First-principles data

Task: estimate the r2SCAN+U+rVV10 result for CrF6Xe (P2_1/c, no. 14).
Answer: density ρ 3.79 g cm⁻³ and energy above the convex hull of competing phases 4 meV/atom

Q: What does r2SCAN give for PrPtSi (P6_3/mmc, no. 194)?
A: The Pt d DOS at E_F is 0.44 per eV per Pt atom.

Q: What does r2SCAN give for FeO2Rb (Pna2_1, no. 33)?
A: The atomic volume is 17.1 Å³ per atom.
When FeO2Rb (Pbca) is measured, the volume is 16.86 Å³/atom (298 K, diffraction).

Task: estimate the r2SCAN result for Ba2GeO3 (Pm, no. 6).
Answer: atomic volume 19.7 Å³ per atom

Q: What does r2SCAN+U give for FeMoO4 (Cmmm, no. 65)?
A: The net spin moment is 0.00 Bohr magnetons per atom.

Q: What does r2SCAN give for CuSc2Zr (Cmcm, no. 63)?
A: The atomic volume is 20.7 Å³ per atom.

Q: What does r2SCAN+rVV10 give for AgBi2Te4 (P-3m1, no. 164)?
A: The net spin moment is 0.00 Bohr magnetons per atom.

Task: estimate the r2SCAN result for a (101) slab of AsCsLi2 (I4_1/amd, no. 141) (remark: perhaps lowered by a distortion).
Answer: E_surf 0.26 J/m^2

Q: What does rev-vdW-DF2 give for Se5Ti (Cmcm, no. 63)?
A: The theoretical VBM–CBM gap is 0.00 eV.

Q: What does r2SCAN+U give for Mn3O8Ti2Zn (Imm2, no. 44)?
A: The density ρ is 4.70 g cm⁻³.

Q: What does r2SCAN+rVV10 give for BiCu4O4 (I4/mmm, no. 139)?
A: The density ρ is 8.15 g cm⁻³, the energy above the convex hull of competing phases is 79 meV/atom, the cohesive energy is 4.14 eV/atom and the Fermi-level density of states is 0.16 per eV per atom.

Q: What does r2SCAN give for a (122) slab of Co2NiSi3V3 (Amm2, no. 38)?
A: The E_surf is 2.43 J/m^2.

Q: What does r2SCAN give for a (311) slab of Ge7LiTl (P-43m, no. 215)?
A: The E_surf is 0.70 J/m^2.

Q: What does HSE06 give for AlBO3 (C2/c, no. 15)?
A: The theoretical VBM–CBM gap is 8.58 eV.

Q: What does r2SCAN give for MgO3Zn2 (Immm, no. 71)?
A: The bulk modulus K is 183 GPa.

Task: estimate the r2SCAN+rVV10 result for BSc3Se6 (P6_3/m, no. 176).
Answer: density ρ 4.12 g cm⁻³, energy above the convex hull of competing phases 146 meV/atom and cohesive energy 4.90 eV/atom